r²SCAN predicts that cobalt distannide (CoSn2) (space group Fm-3m) ((001) plane strained biaxially by -1%) has a cell volume per atom of 19.1 Å^3/atom. Experimentally, unstrained CoSn2 (I4/mcm) has a volume of 18.42 Å³/atom (diffraction).
MACE-MPA-0 (machine-learned potential) gives AcLaTl2Se3S (space group Pm) a formation energy per atom of -1.47 eV per atom.